Simulation summary

Zr$_3$TiN$_4$O$_2$ [Cm, No. 8] / HSE06 / crystallographic density D$_x$: 5.231 g/cm³ / average nearest-neighbor distance ⟨d$_{NN}$⟩: 2.029 Å / length of lattice vector a: 10.15 Å / b lattice parameter: 4.217 Å / c lattice constant: 6.716 Å / β angle of the conventional unit cell: 115.2 degrees
In [P6$_3$/mmc, No. 194], initial structure: P63/mmc / r2SCAN / crystallographic density D$_x$: 7.227 g/cm³ / average nearest-neighbor distance ⟨d$_{NN}$⟩: 3.333 Å / length of lattice vector a: 3.333 Å / c lattice constant: 10.96 Å / smallest separation between any indium atom and another atom: 3.333 Å [measured: In (face-centred tetragonal, I4/mmm): density 7.3 g/cm³ (293 K)]
Cs$_2$MnCl$_4$Br$_2$ [I4/mmm, No. 139] / HSE06 / crystallographic density D$_x$: 3.453 g/cm³ / average nearest-neighbor distance ⟨d$_{NN}$⟩: 2.651 Å / length of lattice vector a: 7.597 Å / c lattice constant: 10.37 Å / Cs-site bond length averaged over the 12 nearest neighbours: 3.770 Å
BiCuO$_2$ [P6$_3$/mmc, No. 194] / PBEsol / crystallographic density D$_x$: 7.399 g/cm³ / average nearest-neighbor distance ⟨d$_{NN}$⟩: 1.948 Å / length of lattice vector a: 3.707 Å / c lattice constant: 11.49 Å / Bi-site bond length averaged over the 6 nearest neighbours: 2.394 Å
Bi$_4$Te$_3$S$_3$ [Pmn2$_1$, No. 31] / r2SCAN+D3(BJ) / crystallographic density D$_x$: 6.960 g/cm³ / average nearest-neighbor distance ⟨d$_{NN}$⟩: 2.758 Å / length of lattice vector a: 4.167 Å / b lattice parameter: 13.02 Å / c lattice constant: 11.57 Å / average S nearest-neighbor distance: 2.659 Å
Al$_4$N$_2$PSb [Cm, No. 8] / r2SCAN / crystallographic density D$_x$: 3.853 g/cm³ / average nearest-neighbor distance ⟨d$_{NN}$⟩: 2.074 Å / length of lattice vector a: 13.09 Å / b lattice parameter: 3.315 Å / c lattice constant: 5.818 Å / β angle of the conventional unit cell: 99.61 degrees
InGa3BNP4 [Cm] / HSE06 / crystallographic density D$_x$: 4.520 g/cm³ / average nearest-neighbor distance ⟨d$_{NN}$⟩: 2.084 Å / length of lattice vector a: 12.00 Å / b lattice parameter: 3.648 Å / c lattice constant: 9.085 Å / β angle of the conventional unit cell: 119.2 degrees
PbMg$_5$Se$_6$ [C2/m, No. 12] / r2SCAN / crystallographic density D$_x$: 5.018 g/cm³ / average nearest-neighbor distance ⟨d$_{NN}$⟩: 2.712 Å / length of lattice vector a: 6.877 Å / b lattice parameter: 11.93 Å / c lattice constant: 6.869 Å / β angle of the conventional unit cell: 109.5 degrees
SnTe [R-3m, No. 166] / r2SCAN+rVV10 / crystallographic density D$_x$: 6.083 g/cm³ / average nearest-neighbor distance ⟨d$_{NN}$⟩: 2.935 Å / length of lattice vector a: 4.298 Å / c lattice constant: 25.22 Å / Sn-site bond length averaged over the 6 nearest neighbours: 3.103 Å [measured: SnTe (rock salt, Fm-3m): density 6383 kg/m³ (300 K)]
YAsV2O8 [I-4m2] / r2SCAN / crystallographic density D$_x$: 4.297 g/cm³ / average nearest-neighbor distance ⟨d$_{NN}$⟩: 1.796 Å / length of lattice vector a: 6.989 Å / c lattice constant: 6.229 Å / As-site bond length averaged over the 8 nearest neighbours: 2.296 Å
cubic K$_2$GeF$_6$ / r2SCAN / crystallographic density D$_x$: 3.267 g/cm³ / average nearest-neighbor distance ⟨d$_{NN}$⟩: 2.048 Å / length of lattice vector a: 8.135 Å / K-site bond length averaged over the 12 nearest neighbours: 2.885 Å [measured: density 3.01 g/cm³ (cubic), a = 8.357 Å (cubic)]
Zr$_6$ScGa$_2$P$_3$ [C2/m, No. 12] / r2SCAN / crystallographic density D$_x$: 5.606 g/cm³ / average nearest-neighbor distance ⟨d$_{NN}$⟩: 2.628 Å / length of lattice vector a: 6.178 Å / b lattice parameter: 10.67 Å / c lattice constant: 7.682 Å / β angle of the conventional unit cell: 105.3 degrees
CdHgS$_2$ [I-42d, No. 122] / r2SCAN / crystallographic density D$_x$: 6.091 g/cm³ / average nearest-neighbor distance ⟨d$_{NN}$⟩: 2.550 Å / length of lattice vector a: 5.897 Å / c lattice constant: 11.83 Å / Cd-site bond length averaged over the 4 nearest neighbours: 2.544 Å
MgScIrGe [F-43m, No. 216] / r2SCAN / crystallographic density D$_x$: 8.693 g/cm³ / average nearest-neighbor distance ⟨d$_{NN}$⟩: 2.747 Å / length of lattice vector a: 6.344 Å / Ge-site bond length averaged over the 8 nearest neighbours: 2.747 Å
Ba$_2$BiI [R-3m, No. 166] / r2SCAN / crystallographic density D$_x$: 5.352 g/cm³ / average nearest-neighbor distance ⟨d$_{NN}$⟩: 3.553 Å / length of lattice vector a: 5.136 Å / c lattice constant: 24.88 Å / Bi-site bond length averaged over the 6 nearest neighbours: 3.482 Å
Li2GaBSe4 [I-4] / r2SCAN / crystallographic density D$_x$: 4.132 g/cm³ / average nearest-neighbor distance ⟨d$_{NN}$⟩: 2.238 Å / length of lattice vector a: 5.777 Å / c lattice constant: 9.882 Å / mean distance between the Se site and its first-shell neighbors: 2.076 Å
Sr$_2$HfO$_3$F$_2$ [P4/nmm, No. 129] / r2SCAN / crystallographic density D$_x$: 5.917 g/cm³ / average nearest-neighbor distance ⟨d$_{NN}$⟩: 2.219 Å / length of lattice vector a: 3.891 Å / c lattice constant: 16.30 Å / Hf-site bond length averaged over the 5 nearest neighbours: 2.019 Å
Ge$_3$SbGaTe$_6$ [R3m, No. 160] / r2SCAN+rVV10 / crystallographic density D$_x$: 6.291 g/cm³ / average nearest-neighbor distance ⟨d$_{NN}$⟩: 2.848 Å / length of lattice vector a: 4.127 Å / c lattice constant: 63.09 Å / Sb-site bond length averaged over the 6 nearest neighbours: 3.055 Å
OsInOCl$_4$ [C2/m, No. 12] / r2SCAN+rVV10 / crystallographic density D$_x$: 5.292 g/cm³ / average nearest-neighbor distance ⟨d$_{NN}$⟩: 2.298 Å / length of lattice vector a: 11.83 Å / b lattice parameter: 3.684 Å / c lattice constant: 7.000 Å / β angle of the conventional unit cell: 107.8 degrees
MgCd$_3$Se$_4$ [Pmm2, No. 25] / r2SCAN / crystallographic density D$_x$: 4.991 g/cm³ / average nearest-neighbor distance ⟨d$_{NN}$⟩: 2.615 Å / length of lattice vector a: 4.309 Å / b lattice parameter: 8.609 Å / c lattice constant: 6.076 Å / Se-site bond length averaged over the 4 nearest neighbours: 2.636 Å
Sr$_2$CP$_2$BrI [Cm, No. 8] / r2SCAN / crystallographic density D$_x$: 3.378 g/cm³ / average nearest-neighbor distance ⟨d$_{NN}$⟩: 2.447 Å / length of lattice vector a: 8.844 Å / b lattice parameter: 5.259 Å / c lattice constant: 9.919 Å / β angle of the conventional unit cell: 103.6 degrees
ScIrSn [F-43m, No. 216] / r2SCAN / crystallographic density D$_x$: 9.284 g/cm³ / average nearest-neighbor distance ⟨d$_{NN}$⟩: 2.745 Å / length of lattice vector a: 6.338 Å / Ir-site bond length averaged over the 8 nearest neighbours: 2.745 Å
Ba2Sr2Zn4Si3Ge [I4mm] / r2SCAN / crystallographic density D$_x$: 4.867 g/cm³ / average nearest-neighbor distance ⟨d$_{NN}$⟩: 2.833 Å / length of lattice vector a: 6.282 Å / c lattice constant: 15.01 Å / Zn-site bond length averaged over the 4 nearest neighbours: 2.642 Å
SnAuAgIn [P4$_2$/mmc, No. 131] / r2SCAN / crystallographic density D$_x$: 10.60 g/cm³ / average nearest-neighbor distance ⟨d$_{NN}$⟩: 3.020 Å / length of lattice vector a: 4.271 Å / c lattice constant: 9.242 Å / Sn-site bond length averaged over the 12 nearest neighbours: 3.104 Å
Hf2CuAs4 [P-4m2] / r2SCAN / crystallographic density D$_x$: 9.371 g/cm³ / average nearest-neighbor distance ⟨d$_{NN}$⟩: 2.586 Å / length of lattice vector a: 3.742 Å / c lattice constant: 9.111 Å / Hf-site bond length averaged over the 10 nearest neighbours: 2.869 Å
In$_4$AlSb$_5$ [I-4, No. 82] / r2SCAN / crystallographic density D$_x$: 5.359 g/cm³ / average nearest-neighbor distance ⟨d$_{NN}$⟩: 2.756 Å / length of lattice vector a: 10.24 Å / c lattice constant: 6.477 Å / Al-site bond length averaged over the 4 nearest neighbours: 2.683 Å
MgAl2Se4 [Cccm] / HSE06 / crystallographic density D$_x$: 3.990 g/cm³ / average nearest-neighbor distance ⟨d$_{NN}$⟩: 2.479 Å / length of lattice vector a: 6.234 Å / b lattice parameter: 10.36 Å / c lattice constant: 10.16 Å / Mg-site bond length averaged over the 8 nearest neighbours: 3.057 Å
Co$_4$HfV$_3$ [Im-3m, No. 229] / r2SCAN / crystallographic density D$_x$: 9.034 g/cm³ / average nearest-neighbor distance ⟨d$_{NN}$⟩: 2.568 Å / length of lattice vector a: 5.929 Å / average nearest-neighbor distance around V (CN = 8): 2.568 Å / average nearest-neighbor distance around Hf (CN = 8): 2.568 Å
Mg$_3$Y$_6$Cu$_2$Ni [Cmmm, No. 65] / r2SCAN / crystallographic density D$_x$: 4.544 g/cm³ / average nearest-neighbor distance ⟨d$_{NN}$⟩: 3.046 Å / length of lattice vector a: 4.920 Å / b lattice parameter: 14.75 Å / c lattice constant: 7.979 Å / average nearest-neighbor distance around Cu (CN = 8): 2.971 Å
MgZn$_3$Te$_4$ [P-43m, No. 215], (110) biaxial strain, ε = +3% / r2SCAN / crystallographic density D$_x$: 4.887 g/cm³ / average nearest-neighbor distance ⟨d$_{NN}$⟩: 2.693 Å / shortest Mg–neighbor distance in the first coordination shell: 2.787 Å / distance from magnesium to the furthest atom in its first coordination sphere: 2.816 Å / relative change in the (110) interplanar spacing: -2.004 %
Sn$_3$GeC$_2$Pb$_2$ [R3m, No. 160] / PBEsol / crystallographic density D$_x$: 7.784 g/cm³ / average nearest-neighbor distance ⟨d$_{NN}$⟩: 2.348 Å / length of lattice vector a: 3.514 Å / c lattice constant: 51.91 Å / average nearest-neighbor distance around Ge (CN = 4): 2.867 Å / average nearest-neighbor distance around C (CN = 4): 2.172 Å
CsIO$_3$ [R3m, No. 160] / r2SCAN / crystallographic density D$_x$: 4.960 g/cm³ / average nearest-neighbor distance ⟨d$_{NN}$⟩: 2.096 Å / length of lattice vector a: 6.632 Å / c lattice constant: 8.116 Å / Cs-site bond length averaged over the 6 nearest neighbours: 3.288 Å [measured: a = 6.605, c = 8.087 Å (296 K, diffraction); CsIO3 (cubic, Pm-3m): density 4.85 g/cm³]